First-principles data

When CsMnBr3 (P6_3/mmc, no. 194) is calculated with PET-OMat-S (machine-learned potential) (remark: not the ground state), the volume is 35.0 Å³ per atom. In experiments on CsMnBr3 (P63/mmc), the volume is 32.76 Å³/atom (diffraction).
When CsInZnSe2 (Cmme, no. 67) is calculated with r2SCAN, the volume is 34.0 Å³ per atom.
We ran HSE06 on LaYO3 (Imma, no. 74) ((100) in-plane biaxial strain of +1%) and found that its volume is 15.5 Å³ per atom.
When CsBrF6 (R-3m, no. 166) (uniaxially strained by -3% along [0001]) is calculated with r2SCAN, the volume is 18.2 Å³ per atom. As measured, unstrained CsBrF6 (R-3) has a volume of 17.48 Å³/atom (diffraction).
When Ge2MoTe4 (C2/m, no. 12) is calculated with PBEsol, the volume is 26.1 Å³ per atom.
When MgTi2Pt9 (P4/mmm, no. 123) is calculated with HSE06, the volume is 14.9 Å³ per atom.
We ran r2SCAN on anatase TiO2 and found that its volume is 11.5 Å³ per atom. Experimentally, it has a volume of 11.36 Å³/atom (diffraction).
When Ta2TiNb12 (I4/m) (-1.5% uniaxial strain along [001]) is calculated with HSE06, the volume is 17.7 Å³ per atom.
When MnCo2Se4 (C2/m, no. 12) is calculated with r2SCAN, the volume is 18.1 Å³ per atom.
When KAsSn2O6 (Amm2, no. 38) (under an applied pressure of 6 GPa) is calculated with PBEsol, the volume is 12.9 Å³ per atom.
When SbGa4NAs4 (R3m) is calculated with HSE06, the volume is 21.6 Å³ per atom.
We ran PBEsol on Sc4Fe (I4/m, no. 87) (uniaxially strained by -1.5% along [001]) and found that its volume is 20.0 Å³ per atom.
We ran PBEsol on SrS3 (Aea2) (+2.4% biaxial strain in the (001) plane) and found that its volume is 24.6 Å³ per atom.
We ran r2SCAN on Rh3Sn4 (R-3m, no. 166) and found that its volume is 18.9 Å³ per atom.
When WMnFeGa (P-42m, no. 111) is calculated with r2SCAN, the volume is 12.4 Å³ per atom.
We ran r2SCAN on HfZr4Zn (P4/mmm) (+1.5% biaxial strain in the (100) plane) and found that its volume is 22.0 Å³ per atom.
We ran r2SCAN on InAl5As5Sb (Cm, no. 8) (uniaxially strained by -0.8% along [010]) and found that its volume is 24.7 Å³ per atom.
When Pb2ZnWO6 (I4/m, no. 87) is calculated with MACE-MPA-0 (machine-learned potential), the volume is 13.4 Å³ per atom.
When Zr5TaGe4 (P4/m, no. 83) ((001) in-plane biaxial strain of +1%) is calculated with r2SCAN, the volume is 19.1 Å³ per atom.
When B5P2AsSb2 (R3m) (R3m order with 0% unlike pairs) is calculated with PBEsol, the volume is 14.5 Å³ per atom.
When Cd3Mg2Te5 (R3m) (+1.6% biaxial strain in the (0001) plane) is calculated with PET-OMAD-S (machine-learned potential), the volume is 34.5 Å³ per atom.
We ran LDA on He (Fm-3m, no. 225) (under an applied pressure of 4 GPa) and found that its volume is 7.3 Å³ per atom.
When Pt5CuP (P4/mmm, no. 123) ((001) in-plane biaxial strain of +1.5%) is calculated with r2SCAN, the volume is 15.1 Å³ per atom.
When CaO4 (C2/c, no. 15) is calculated with r2SCAN, the volume is 11.0 Å³ per atom.